| compound | space group | theory | remark | result | experiment |
|---|---|---|---|---|---|
| Sc2GeP | Cmcm, No. 63 | r2SCAN meta-GGA | metallic, and in good metals electrons carry most of the heat | K/G 1.52; longitudinal acoustic velocity 6.58 km/s; S-wave velocity VS 3.89 km/s; average sound velocity 4.31 km/s; Debye temperature TD 481 K; amorphous limit of the lattice thermal conductivity 1.1 W/mK | - |
| Sr2AgCuO4 | P4/mmm | r2SCAN meta-GGA | - | bulk elastic modulus 112 GPa | - |
| CoVO4 | C2/m | r2SCAN+U | - | modulus of rigidity (G) 91.4 GPa; Young's modulus 236 GPa; Poisson's coefficient ν 0.29; volumetric mass density 4.54 g/cm3; bulk modulus B 183 GPa; universal anisotropy factor AU 0.63 | - |
| Mg6Ag5 | Immm | r2SCAN meta-GGA | metallic, and in good metals electrons carry most of the heat | K/G 2.46; longitudinal acoustic velocity 4.19 km/s; S-wave velocity VS 2.15 km/s; average sound velocity 2.41 km/s; Debye temperature TD 268 K; amorphous limit of the lattice thermal conductivity 0.66 W/mK | - |
| Sc5Si2Sb2 | Cmce, No. 64 | r2SCAN meta-GGA | - | absorptive part of the interband relative permittivity at 0.5 eV 24; absorptive part of the interband relative permittivity at 0.75 eV 21; absorptive part of the interband relative permittivity at 1 eV 20; absorptive part of the interband relative permittivity at 1.25 eV 17; absorptive part of the interband relative permittivity at 1.5 eV 22; absorptive part of the interband relative permittivity at 2 eV 15 | - |
| Sc4In3Al | P4/mmm | r2SCAN meta-GGA | - | absorptive part of the interband relative permittivity at 0.5 eV 43; absorptive part of the interband relative permittivity at 0.75 eV 33; absorptive part of the interband relative permittivity at 1 eV 26; absorptive part of the interband relative permittivity at 1.25 eV 16; absorptive part of the interband relative permittivity at 1.5 eV 17; absorptive part of the interband relative permittivity at 2 eV 16 | - |
| CoTa4B | P4/mcc, No. 124 | r2SCAN meta-GGA | - | tantalum 5d occupation number per atom 4.0; occupied Ta 5d band center relative to the Fermi level -2.37 eV; cobalt 3d occupation number per atom 7.8; occupied Co 3d band center relative to the Fermi level -2.09 eV; boron 2p occupation number per atom 2.6; occupied B 2p band center relative to the Fermi level -3.30 eV | - |
| AuCuMg2 | Fm-3m, No. 225 | r2SCAN meta-GGA | - | absorptive part of the interband relative permittivity at 3 eV 4.0; absorptive part of the interband relative permittivity at 5 eV 3.2 | - |
| Tl3Ba | Cmcm, No. 63 | r2SCAN meta-GGA | - | spectral width of the indefinite-permittivity range 0.00 eV; average interband contribution to Im(ε) in the 800–2500 nm range 38 | - |
| C14H8Cu2N14 | P21/c, No. 14 | r2SCAN+rVV10 | - | Weiss temperature θW -8.4 K | - |
| PaRbAt6 | C2/m, No. 12 | r2SCAN+rVV10 | - | mean Bader charge on rubidium atoms 0.86 e; mean Bader charge on protactinium atoms 1.97 e; mean Bader charge on astatine atoms -0.47 e | - |
| 3R-niobium disulfide | - | r2SCAN+rVV10 | - | in-plane electron effective mass m*ab 1.7 m_0; me* along c 9.0 m_0 | - |
| C15H14N4O6 | P-1, No. 2 | r2SCAN+rVV10 | - | mean Bader charge on carbon atoms 0.26 e; mean Bader charge on hydrogen atoms 0.11 e; mean Bader charge on oxygen atoms -0.73 e; mean Bader charge on nitrogen atoms -0.26 e | - |
| MnSrS2 | P21/c, No. 14 | r2SCAN meta-GGA | - | rate of change of the band gap with pressure -74.1 meV/GPa; calculated ∂Eg/∂(ln V) 3.79 eV; calculated slope of the minimum direct gap vs. ln(V/V0) 3.79 eV; relative change in magnetic moment per unit volumetric strain, (dM/M)/(dV/V) 0.20; bulk modulus B 51.1 GPa | - |
| KBeScF6 | P21/m | r2SCAN meta-GGA | - | electron mass parallel to the b-axis 3.2 m_0; conduction-band effective mass at 7° from the normal to the (001) plane 49 m_0 | - |
| V2InK3O8 | P-3m1, No. 164 | r2SCAN shifted to the HSE06 gap | - | absorption threshold for vertical transitions at α = 1 μm⁻¹ 5.26 eV; calculated absorption onset energy minus bandgap 0.18 eV; absorption threshold for vertical transitions at α = 10 μm⁻¹ 5.35 eV; absorption coefficient at 589 nm from direct transitions 0.00 per μm; theoretical maximum power conversion efficiency of a 0.5 μm thick solar cell from direct absorption 0.0 % | - |
| HfSe | I41md | r2SCAN meta-GGA | - | elastic stiffness constant C11 233 GPa; elastic stiffness constant C12 104 GPa; elastic stiffness constant C13 88.8 GPa; elastic stiffness constant C33 213 GPa; elastic stiffness constant C44 79.0 GPa; elastic stiffness constant C66 134 GPa | - |
| LiTlS | P4/nmm | r2SCAN+rVV10 | - | effective mass of electrons 0.28 m_0 | - |
| InAg2Sc | P63/mmc, No. 194 | r2SCAN meta-GGA | - | mean atomic volume 20.2 Å3/atom | InAg2Sc (Fm-3m): volume = 18.97 Å³/atom (diffraction) |
| K2NaO8 | P-1, No. 2 | r2SCAN meta-GGA | - | magnetic moment per atom 0.45 μ_B/atom | - |
| Na5TlO4 | Pbca | r2SCAN meta-GGA | - | Vzz(Tl) -14.7 ×10²¹ V/m²; Tl quadrupolar asymmetry parameter ηQ 0.37 | - |
| TaMnFeGe | F-43m | r2SCAN meta-GGA | - | modulus of rigidity (G) 138 GPa; Young's modulus 349 GPa; Poisson's coefficient ν 0.27; volumetric mass density 12 g/cm3; bulk modulus B 253 GPa; universal anisotropy factor AU 0.00 | - |
| RuCuLiF6 | Pc, No. 7 | r2SCAN meta-GGA | - | energy above hull (E_hull) 14 meV per atom; cohesive energy (E_coh) 4.05 eV per atom; volumetric mass density 4.69 g/cm3 | - |
| Al2GaTa | I4/mmm, No. 139 | r2SCAN meta-GGA | - | bulk elastic modulus 145 GPa | - |